Crystal, Space group, Case, Method, Remark, Result, experiment
potassium bismuth chloride KBiCl6, "R-3m, no. 166", -, RPA@r2SCAN, -, energy of formation -1.0 eV/atom, -
GeH4, "P2_12_12_1, no. 19", -, rev-vdW-DF2, -, median energy of the optical transitions 8.123 eV, -
LiFeI4, P2/m, spins alternating (100) planes, DFT-HSE06, doubtful: a label or description may not fit the structure that was computed, largest spin moment on one atom 3.893 μB, -
Ru2Ir9Co, P4/mmm, "+2.4% biaxial strain in the (001) plane, other dimensions held", MS1, -, density of states within about 0.4 eV of the Fermi level 0.930 states/eV per atom; spin polarisation near the Fermi level 6.15 %, -
B2 FeRh, -, -, DFT-PBEsol, -, energy of formation 0.0 eV/atom, -
Sc4Sb2PSe, "P4/mmm, no. 123", cell parameters taken from Sc4As2PSe, DFT-r2SCAN, -, elastic constant C33 301.8 GPa; elastic constant C44 40.01 GPa; Poisson's ratio (Hill average) 0.282; longitudinal speed of sound in a polycrystal 6.232 km/s; transverse speed of sound in a polycrystal 3.435 km/s; elastic Debye temperature 420.1 K, -
KZnAs, P63/mmc, -, DFT-HSE06, -, volume 27 Å³/atom, volume 26.43 Å³/atom (diffraction)
IrSn2, Fm-3m, -1.5% biaxial strain in the (110) plane, DFT-PBEsol, -, volume 21 Å³/atom, unstrained IrSn2 (Fm-3m): volume 21.22 Å³/atom (diffraction)
CSe2, "P4_2/mnm, no. 136", -, M06, -, computed smallest direct gap 3.873 eV, -
magnesium nickel oxide Mg2NiO4, "Cmmm, no. 65", -, DFT-r2SCAN, -, volume 10 Å³/atom, -
WCu2Zn, P4/mmm, -, PET-OMat-S (machine-learned potential), -, shear modulus (Hill average) 67.07 GPa; Young's modulus (Hill average) 175.7 GPa; elastic constant C11 251.1 GPa; elastic constant C12 110.5 GPa; elastic constant C13 124.2 GPa; elastic constant C33 180.1 GPa, -
Li-Nb-Pt compound LiNbPt2, "P4/mmm, no. 123", +1% (001) biaxial strain, DFT-r2SCAN, -, computed band gap 0.0 eV, -
SrNbNO2, "Ima2, no. 46", pressurized to 10 GPa, DFT-HSE06, -, computed band gap 2.3 eV, SrNbNO2 (phase not stated) at ambient pressure: band gap 1.8 eV
CdHg2S2Se, "R3m, no. 160", -, vdW-DF-cx, -, elastic constant C44 8.50 GPa; Poisson's ratio (Hill average) 0.411; longitudinal speed of sound in a polycrystal 3.235 km/s; transverse speed of sound in a polycrystal 1.255 km/s; elastic Debye temperature 141.3 K, -
1T-TiS2, -, uniaxial strain ε = -1% along [0001], r2SCAN+D3(BJ), -, lattice constant a 3.405 Å; lattice constant c 5.628 Å; density 3.290 g/cm³; mean distance to the nearest neighbour 2.415 Å; shortest distance from S to its first shell of neighbours 2.415 Å; longest distance from S to its first shell of neighbours 2.415 Å, "unstrained TiS2 (P-3m1): density 3.22 g/cm³ (293 K); unstrained TiS2 (hexagonal layered, P-3m1): a = 3.408, c = 5.699 Å (powder)"
Ag2CdSTe, "P3m1, no. 156", -, BEEF-vdW, -, volume 26 Å³/atom, -
rock-salt CsH, -, -, PET-OMat-S (machine-learned potential), -, volume 33 Å³/atom, volume 32.40 Å³/atom (diffraction)
Ca2Pd6Ga, C2/m, "+2% uniaxial strain along [100], other dimensions held", DFT-HSE06, -, computed band gap 0.0 eV, -
FePd4Ni4, C2/m, -2% biaxial strain in the (100) plane, DFT-HSE06, -, net moment 0.9 μB/atom, -
C20H14N2, "P-1, no. 2", -, HSE06+D3, -, volume 9 Å³/atom, "volume 9.23 Å³/atom (293 K, diffraction)"
strontium indium nitride Sr8InN4, "R-3m, no. 166", -, DFT-r2SCAN, -, volume 31 Å³/atom, -
Ta-Nb-Pd compound TaNbPd3, "P4mm, no. 99", cell parameters taken from TaNbNi3, DFT-r2SCAN, -, mean distance to the nearest neighbour 2.586 Å; mean distance from the Pd site to its first shell of neighbours 2.615 Å, -
Ir-Pt-Ni compound IrPt4Ni3, "I4/mmm, no. 139", -, r2SCAN+rVV10, -, energy of formation -0.1 eV/atom, -
Sc-Pt-Co compound ScPtCo2, "P4/mmm, no. 123", -, DFT-HSE06, -, net moment 0.7 μB/atom, -